1. cristobalite-type germanium dioxide (P4₁2₁2): GW (G0W0@r²SCAN) calculated band gap 6.70 eV [lab value: GeO2 (rutile, P42/mnm): band gap = 4.68 eV (10 K, optical absorption)]
2. tetragonal perovskite strontium zirconate: TPSSh calculated band gap 4.70 eV